Simulation summary

## FeSi-type OsSi
PET-MAD-S 1.6 (machine-learned potential) results
V/N: 13.4 Å^3/atom
lab value: volume 13.22 Å³/atom (diffraction)

## orthorhombic InGaN2 (space group Pmc21, no. 26)
MACE-MPA-0+D3(BJ) (machine-learned potential) results
V/N: 13.4 Å^3/atom

## monoclinic Ta5NbAs2P4 (space group Cm, no. 8)
DFT (PBEsol) results
V/N: 16.0 Å^3/atom

## orthorhombic Sn2GeSiO8 (space group Imm2, no. 44)
DFT-LDA results
V/N: 10.0 Å^3/atom

## GaAs
DFT-LDA results
V/N: 22.2 Å^3/atom
lab value: volume 22.59 Å³/atom (diffraction)

## L10 PdNi (space group P4/mmm, no. 123)
MEAM (force field) results
V/N: 13.1 Å^3/atom

## monoclinic TiW2SnS8 (space group C2/m, no. 12)
r2SCAN meta-GGA results
V/N: 20.8 Å^3/atom

## CoCu (space group P4/mmm)
DFT (PBE) results
V/N: 11.5 Å^3/atom